First-principles data

rhombohedral PtSe in R-3m, no. 166 by a Pourbaix diagram (r2SCAN, with tabulated energies of ions and oxides) → mole fraction of constituent elements other than O and H leached or evolved as gas at 0.8 V, pH 1 50 %, volume ratio of oxygen-containing solid products to the parent phase at pH 1 and 0.8 V 0.0, energy above the Pourbaix hull at pH = 1 and E = 0.8 V 0.16 eV/atom